CoV (Pm-3m) by HSEsol -> computed bandgap energy 0.0 eV
AgP2ScSe6 (P-31c), sheet, 1L by r²SCAN+D3(BJ) -> E_vac − E_VBM 5.9 eV
MnNbRuTi (P4mm) by PET-OMat-S (machine-learned potential) -> elastic modulus C44 68.53 GPa, Poisson's ratio (Voigt–Reuss–Hill average) 0.306, polycrystalline P-wave velocity 6.191 km/s, polycrystalline transverse sound velocity 3.274 km/s, Debye temperature (elastic) 445.8 K
K2NaNbSe4, (100) film, film thickness ~12 Å, plane indexed on the ordered lattice, S replacing the outermost Se atoms by PBEsol -> computed minimum vertical band gap 1.740 eV
N8Y5Zr3 (R-3m) by r²SCAN+D3(BJ)-ATM -> density of electronic states g(E) within roughly 0.4 eV on either side of the Fermi level 0.205 states/eV per atom
MnCo7 (Fm-3m), neutral He interstitial, 32-atom cell, Co-rich by PET-OMat-S (machine-learned potential) -> formation energy E_f 46.3 eV
Co7Rh3(110) surface (Amm2), 3.9 Å slab by HSE06 -> computed bandgap energy 0.0 eV
CoGa2Hf6 (P-62m), Mo substitutional on Hf (13-fold site), 16.7% Mo doping by r²SCAN+SOC -> density of electronic states g(E) within roughly 0.4 eV on either side of the Fermi level 0.889 states/eV per atom
Y2ZrO5 (C2/c) by LDA -> computed largest Eg near the Fermi energy 4.209 eV, computed ε(lowest unoccupied) − ε(highest occupied) 4.209 eV
hafnia(010) surface (C2/m), 11.8 Å slab by r2SCAN -> computed minimum vertical band gap 4.516 eV; vs experimental value: bulk HfO2 (monoclinic, P21/c): smallest direct gap 5.61 eV (powder, 300 K, diffuse reflectance)
Ti3Fe2Pd (P4/mmm), (110) surface, 4.1 Å film by r2SCAN -> mean NN distance 2.414 Å, distance between the top and bottom atomic planes of the slab 2.095 Å, shortest nearest-neighbor distance 2.326 Å
Ru2WZn(110) surface (P4/mmm), 6.5 Å slab by HISS -> computed bandgap energy 0.0 eV